First-principles data

r2SCAN+rVV10 predicts that beta-nickel(II) sulfide (remark: the magnetic order is undecided) has a largest local moment of 0.43 Bohr magnetons, a J_s of 0.00 T, an unsigned degree of spin polarisation at E_F of 0.00 % and a min(E_non-FM) − E_FM of -0.8 meV per magnetic atom. Experimentally, NiS (P63/mmc) has an ordered moment of 1.45 μB (powder, for Ni, 4.2 K, neutron diffraction).